{"compound": "hexagonal Ni9Fe3Mg2P7", "space_group": "P-6, No. 174", "method": "r2SCAN", "largest atomic magnetic moment [μ_B]": 2.61, "magnetization [T]": 0.00, "spin polarization ratio at the Fermi energy (absolute value) [%]": 0.00, "energy gain of the FM state over the most stable alternative spin configuration [meV per magnetic atom]": -60}
{"compound": "rhombohedral PtSb2P6O22", "space_group": "R-3, No. 148", "method": "G0W0@r2SCAN", "bandgap calculated with G0W0 [eV]": 3.82}
{"compound": "Cr3Al2C", "space_group": "P4132", "method": "HSE06", "net magnetic moment μ [μB/atom]": 0.44}
{"compound": "B2 RuSc", "space_group": "Pm-3m, No. 221", "method": "r2SCAN", "average volume per atom [Å³/atom]": 16.3, "experiment": "volume 16.43 Å³/atom (diffraction)"}